DFT results

According to r2SCANh, a neutral Zn vacancy in K2ZnF4 in I4/mmm (35-atom cell) has a theoretical largest gap near E_F of 6.260 eV, a theoretical electronic gap between occupied and empty levels of 0.000 eV, a total magnetic moment per cell of 2 μ_B and a highest spin magnetic moment among all atomic sites of 0.146 μ_B.
At the HSE06 hybrid DFT level, a neutral Zn vacancy (VZn) (next to 3 S and 1 Se) in Mg2S4SeZn3 in Cm, no. 8 (30 atoms per supercell) shows a theoretical largest gap near E_F of 2.628 eV, a theoretical electronic gap between occupied and empty levels of 0.000 eV and a highest spin magnetic moment among all atomic sites of 0.427 μ_B.
According to MS2, Ga incorporated on the Ge sublattice (GaGe) in C5GeSi4 in C2, no. 5 (1-in-4 replacement) has a theoretical largest gap near E_F of 0.991 eV and a theoretical electronic gap between occupied and empty levels of 0.000 eV.
At the PBE0 level, Hf3S2Se6Ti in P3m1, no. 156 shows a theoretical largest gap near E_F of 1.476 eV and a theoretical electronic gap between occupied and empty levels of 1.476 eV.
According to HSE06 hybrid DFT, a neutral Mg vacancy (site 2 of 2) in Mg2ZrSnO6 in R3 (40-atom cell) has a theoretical largest gap near E_F of 4.395 eV, a theoretical electronic gap between occupied and empty levels of 0.576 eV, a total magnetic moment per cell of 2 μ_B and a highest spin magnetic moment among all atomic sites of 0.299 μ_B.
According to r2SCAN0, the neutral P self-interstitial (P(i)) in MgO10P2V2 in C2/m, no. 12 (30 atoms per supercell) (remark: doubtful) has a theoretical largest gap near E_F of 1.845 eV.
Measurements on undoped Cu2ZnSiTe4 (stannite, I-42m) find a band gap of 1.47 eV (300 K, direct). At the GGA-PBEsol level, Hf substituting for Cu in stannite Cu2ZnSiTe4 in I-42m (1 in 10) shows a theoretical largest gap near E_F of 0.214 eV and a theoretical electronic gap between occupied and empty levels of 0.000 eV.
According to HSE06 hybrid DFT, the neutral In self-interstitial (In(i)) in indium gallium aluminum phosphide (InGaAl2P4) in I-4, no. 82 (32 atoms per supercell) has a theoretical largest gap near E_F of 0.589 eV and a theoretical electronic gap between occupied and empty levels of 0.000 eV.
Measurements on AgInS2 (I-42d) find a band gap of 1.9 eV (chalcopyrite, direct, at unspecified low temperature, electroreflectance). At the HSE06 hybrid DFT level, chalcopyrite AgInS2 shows a theoretical largest gap near E_F of 1.518 eV and a theoretical electronic gap between occupied and empty levels of 1.518 eV.
In the lab, PtS2 (P-3m1) shows a band gap of 0.95 eV (layer-type structure). At the r2SCAN+D3(BJ) level, 1T-PtS2 in P-3m1 shows a theoretical largest gap near E_F of 0.765 eV and a theoretical electronic gap between occupied and empty levels of 0.765 eV.
Experiment gives PbSe0.5Te0.5 (alloy, Fm-3m) a band gap of 0.3 eV (300 K, optical gap). At the HSE06 hybrid DFT level, Pb2SeTe in I41/amd shows a theoretical largest gap near E_F of 0.838 eV and a theoretical electronic gap between occupied and empty levels of 0.838 eV.
At the AM05 level, O8ScSi2Ta in I-4, no. 82 shows a theoretical largest gap near E_F of 3.582 eV and a theoretical electronic gap between occupied and empty levels of 3.582 eV.